According to DFT-LDA, the (10-10) surface plane of rhombohedral Cl$_6$LiTiTl$_2$ [No. 148] (4.0-Å-thick slab) (remark: doubtful: the smearing may have much effect on the result) has an IP of 3.9 eV.
According to hybrid DFT (HSE06), the (100) surface plane of orthorhombic Al$_2$GaPSb$_2$ [No. 44] (6.3-Å-thick slab) has an IP of 5.5 eV.
According to DFT (PBEsol), the (11-20) surface plane of hexagonal BaKSb [No. 194] (11.9-Å-thick slab) has an IP of 2.6 eV.
According to optB86b-vdW, the (110) surface plane of cubic TeZn (12.8-Å-thick slab) has an IP of 5.3 eV. Measurements on it find an ionisation energy of 5.76 eV ((110) face).